First-principles data

rhombohedral lithium niobate [R3c, rhombohedral] / PBE / lattice parameter a 5.190 angstrom / lattice parameter c 14.02 angstrom / density ρ 4.506 g/cm3 / average nearest-neighbor distance ⟨d_NN⟩ 1.924 angstrom / minimum first-shell distance around Nb 1.884 angstrom / longest Nb–X distance (X = first-shell neighbor) 1.884 angstrom [observed: a = 5.148, c = 13.863 Å (single crystal, congruent composition), density = 4700 kg/m³, or 4.7 g/cm³ (single crystal, trigonal 3m)]
Al3CoRu2 [Pmmm, orthorhombic] / PBE / lowest zone-center optical phonon frequency (negative if imaginary) 81.78 1/cm
AlYGe [Cmcm, orthorhombic] / TPSS / calculated E_gap 0.00 eV
KScSn2O6 [Amm2] / r2SCAN0 / calculated E_gap 4.15 eV
L12 Pd3Fe [Pm-3m, cubic], +2.4% biaxial strain in the (110) plane / PBE / magnetic moment 1.08 Bohr magnetons per atom [observed: unstrained Pd3Fe (Cu3Au type, Pm-3m): saturation moment per atom = 1 μB (approximate value)]
MgGeSb2 [Pna21, orthorhombic] / PBEsol / m_h* (harmonic average over directions) 0.100 m₀
Pt6Gd2Sr4O13 [Fmmm, orthorhombic] / PBE+U / maximum site-projected spin moment 6.840 Bohr magnetons
β-MoSi2 [P6222], +2.4% uniaxial strain along [1-100], other dimensions held / PBEsol / lowest zone-center optical phonon frequency (negative if imaginary) 190.7 1/cm
Ta3CN2 [R32] / LDA / calculated E_gap 0.00 eV
BiSb2S3 [P3m1, trigonal] / HSE06 / calculated E_g^dir 0.159 eV
NiPt2Fe [P-6m2, hexagonal] / SevenNet-l3i5 (machine-learned potential) / bulk elastic modulus 296 GPa
lithium scandate [P-6m2, hexagonal] / MACE-MPA-0 (machine-learned potential) / enthalpy of formation -3.02 eV per atom
Ga2AlB3N6 [Amm2] / PET-MAD-S 1.6+D3(BJ) (machine-learned potential) (remark: without LO-TO splitting) / highest-frequency Γ mode without LO–TO splitting 1490 1/cm
copper(II) selenide [P4/nmm, tetragonal], +1.6% biaxial strain in the (001) plane / LDA (remark: without LO-TO splitting) / highest-frequency Γ mode without LO–TO splitting 243 1/cm [observed: unstrained CuSe (hexagonal CuSe, P63/mmc): highest zone-centre phonon = 262 cm⁻¹ (powder, micro-Raman spectroscopy)]
ordered Si0.75Sn0.25 [P-4m2, tetragonal], -1.6% biaxial strain in the (001) plane / LDA / lowest zone-center optical phonon frequency (negative if imaginary) 85.94 1/cm
potassium hexabromoselenate [Fm-3m, cubic] / PBEsol / volume 30.8 Å³/atom [observed: volume = 30.91 Å³/atom (diffraction)]